r2SCAN+rVV10 gives Ta2Te in P4/nmm a bulk modulus of 73 GPa.
HSE gives perovskite BiInO3 in Pna21 a κ_lat (a axis, 300 K, HSE06 BTE) of 2.22 W/mK, a lattice thermal conductivity along the b axis at 300 K from the Boltzmann transport equation with HSE06 of 2.05 W/mK, a lattice part of the thermal conductivity parallel to c at 300 K (Boltzmann transport theory, HSE06 hybrid DFT) of 1.57 W/mK, a mean free path above which phonons carry half of the heat at 300 K (Boltzmann transport, HSE06) of 21.9 nm, an average lattice thermal conductivity without isotope scattering at 300 K from the Boltzmann transport equation using HSE06 of 1.95 W/mK and a τ_4ph⁻¹/τ_tot⁻¹ for heat-carrying phonons at T = 300 K (HSE06, Boltzmann equation) of 22.6 %.
r²SCAN predicts that Sc3MgRu4 in Im-3m has a bulk modulus of 146 GPa.
r2SCAN+U predicts that tausonite (SrTiO3) has a volumetric mass density of 5.09 g/cm³ and an energy above the convex hull of competing phases of -47 meV per atom. Experimentally, it has a density of 5.13 g/cm³ (specific gravity).
G0W0 with spin-orbit coupling predicts that AgMg2GaS4 in Pmn21 has a theoretical bandgap of 3.9 eV.
r2SCAN+rVV10 predicts that Li2SiO3 in Cmc21 has an atomic volume of 10 Å^3/atom. As measured, it has a volume of 9.83 Å³/atom (298 K, diffraction).
HSE predicts that Sr(N3)2 in Fddd has a theoretical min. direct gap of 5.00 eV.
r²SCAN gives CuCoS4 in P21/c an atomic volume of 15 Å^3/atom.
r²SCAN gives Y3Ag2Ga9 in Immm a formation energy per atom of -0.5 eV atom⁻¹.
r²SCAN predicts that ScHf2N3 in C2/m has an atomic volume of 11 Å^3/atom.
Boltzmann equation in r2SCAN+rVV10 gives Bi3AsTe6 in R3m (remark: relaxed again to a volume 8% larger than its try's) an average phonon linewidth-to-frequency ratio at 300 K from the Boltzmann transport equation with r2SCAN of 24.11 %.
r2SCAN+U predicts that Sr2MnSbO6 in I4/m has a shear modulus G of 78 GPa and a tensile modulus of 200 GPa.
r²SCAN gives AlZr4N3 in P63/mmc a second-largest principal plasma energy ħω_p as a fraction of the largest of 0.95, a solar-weighted absorptance of a planar surface of 37 %, a daylight transmittance at a film thickness of 10 nm of 20 %, a negative of the ratio of the real to the imaginary part of the permittivity at 633 nm of 0.19, a reflectance at 633 nm of 63 % and a difference in reflectivity between polarization directions at a wavelength of 633 nm of 4 points.
r²SCAN gives Mn4Fe3Al in Immm a bulk modulus of 112 GPa.
r²SCAN gives the (11-20) surface of Ag3Mg2SbO6 in R-3c an ionization potential (IP) of 5.5 eV.
the Boltzmann equation for a metal (r2SCAN, scaled by Ziman's formula, with PBEsol's spin-orbit correction) gives NaPtGe2As in I4mm (spin-orbit: if heavy) a phonon-limited electrical resistivity at 77 K from the Ziman formula of 10.61 micro-ohm cm.
r²SCAN gives YB6 in Pm-3m an optical transmission window width above the lowest-energy plasmon of 0.21 eV, a width of the photon-energy interval showing hyperbolic behaviour of 0.00 eV, a plasma energy (minimum over polarisation directions) of 5.87 eV, a second-largest principal plasma energy ħω_p as a fraction of the largest of 1, a daylight transmittance at a film thickness of 10 nm of 79 % and a negative of the ratio of the real to the imaginary part of the permittivity at 800 nm of 4.51.
r²SCAN predicts that τ-Hf2Ni21B6 has a fraction of the positive contribution to thermal expansion canceled by modes with negative Grüneisen parameters at 300 K (r2SCAN) of 0.00 % and a fully quasi-harmonic mean linear thermal expansivity at T = 300 K computed with r2SCAN of 9.8 ppm/°C.
r²SCAN predicts that MnCu5 in C2/m has a formation energy per atom of 0.0 eV atom⁻¹.
r2SCAN+U with the gap of HSE06, with independent particles predicts that Mg2VO3 in P-3m1 has an extinction coefficient k of the film at 248 nm of 0.37 and a film refractive index at 248 nm of 2.24.
r2SCAN+rVV10 predicts that HfOS in P213 has a total magnetic moment per atom of 0.0 μB per atom.
r²SCAN gives Mg3ReN4 in Pmn21 a bulk modulus of 127 GPa.
r2SCANh gives YAl3N4 in Cm a theoretical bandgap of 3.7 eV.
r²SCAN predicts that Zr2Ni2In in P4/mbm has an atomic volume of 17 Å^3/atom.
r2SCAN+rVV10 predicts that ThSbSe in P4/nmm has a formation energy per atom of -1.5 eV atom⁻¹.
spin-polarised G0W0 from r2SCAN predicts that Mg4VO5 in I4/m (start: r²SCAN) has an E(lowest empty d) − E_CBM (G0W0, r2SCAN starting point) of 1.60 eV.
HSE predicts that HfGe2O6 in P42/mnm (remark: without LO-TO splitting) has a highest optical phonon frequency at Γ of 863 cm^-1.
r²SCAN predicts that TbMoFe11 in Imm2 has a bulk modulus of 145 GPa.
r²SCAN gives a (10-11)-oriented surface of ThFe4Co in P-6m2 a surface energy σ of 2.1 J m⁻².
r²SCAN predicts that a (001)-oriented surface of HfTiSb in I4/mmm has a surface energy σ of 1.4 J m⁻².
HSE06, on the structure from r2SCAN, of the electrons alone, at long wavelengths gives CaMg2N2 in P-3m1 a HSE06 birefringence of 0.092 and a n (HSE06) of 2.222.
Boltzmann equation in the hybrid HSE06 predicts that CaV3O7 in Pnma (temperature: 300) (remark: without scattering by spins) has a directionally averaged HSE06 κ_L at 300 K of 4.98 W/mK, a phonon thermal conductivity κ_ph in the direction where it is lowest, from the Boltzmann equation with HSE06 at 300 K of 2.01 W/mK and a ratio of maximum to minimum directional lattice thermal conductivity at 300 K from the Boltzmann transport equation with HSE06 of 3.28.